Q: What does DFT (PBEsol) give for tetragonal AlPS4 (I-4)?
A: The hole effective mass (harmonic mean over directions) is 0.888 m0, the G_VRH is 16.39 GPa, the Young's modulus E in the Hill approximation is 40.19 GPa, the C11 is 45.97 GPa and the C12 is 1.11 GPa.

In the lab, AgCl (Fm-3m) at ambient pressure shows a band gap of 3.0 eV.
Q: What does DFT-LDA give for B1 AgCl (pressurized to 4 GPa)?
A: The calculated bandgap energy is 0.7 eV.

Task: estimate the PET-OMAD-S (machine-learned potential) result for monoclinic Ca2MgC3N6 (C2/m).
Answer: compression modulus 79 GPa

Task: estimate the MACE-MPA-0 (machine-learned potential) result for rhombohedral ZrVC2 (R3m).
Answer: compression modulus 181 GPa

Q: What does PET-OMAD-S (machine-learned potential) give for tetragonal Ga4P3As (P-4m2)?
A: The C44 is 56.56 GPa, the Poisson's ratio from the Hill-averaged bulk and shear moduli is 0.256, the theoretical Vickers hardness (H_v, empirical model) is 6.538 GPa, the polycrystalline P-wave velocity is 5.433 km s⁻¹, the isotropic aggregate V_S is 3.111 km s⁻¹ and the Debye temperature from elastic wave velocities is 374.6 K.

Task: estimate the DFT (PBEsol) result for tetragonal AgPb (P4/mmm).
Answer: compression modulus 67 GPa

Experiment gives CoAl (Pm-3m) at ambient pressure a band gap of 0 eV (metallic, no gap).
Task: estimate the vdW-DF-cx result for B2 CoAl (Pm-3m) (pressurized to 10 GPa).
Answer: calculated bandgap energy 0.0 eV

Experiment gives NaBr (Fm-3m) a band gap of 7.4 eV.
Q: What does GW (G₀W₀@PBE) give for rock salt NaBr (Fm-3m)?
A: The calculated bandgap energy is 6.6 eV.

Task: estimate the r2SCAN meta-GGA result for cubic BAs (biaxial ε_∥ = +3%, (001) plane).
Answer: hole effective mass (harmonic mean over directions) 0.202 m0, ΔE vs. the undeformed cell 22.91 meV per atom and half-trace of the in-plane stress tensor (compression negative) 8.772 GPa

Q: What does r2SCAN meta-GGA give for TiAl (P-6m2)?
A: The electronic DOS in a window of about ±0.2 eV centered on the Fermi energy is 1.156 states/eV per atom, the average Fermi velocity is 3.143 10⁵ m/s, the direction-averaged Drude plasma frequency is 4.795 eV, the unscreened plasma energy in the basal plane is 5.292 eV, the Drude plasma frequency for light polarized along c is 3.604 eV and the ρ × λ (directional average) is 8.116 10⁻¹⁶ Ω m².

Q: What does DFT (PBEsol) give for cubic AlIn3 (Pm-3m) (remark: doubtful: the cell and its end members may not have kept one structure)?
A: The ΔE_mix vs. Fm-3m Al and Fm-3m In is 108.7 meV per atom.

Q: What does DFT (PBEsol) give for tetragonal NiRu (P4/mmm)?
A: The atomic volume is 12 A^3/atom.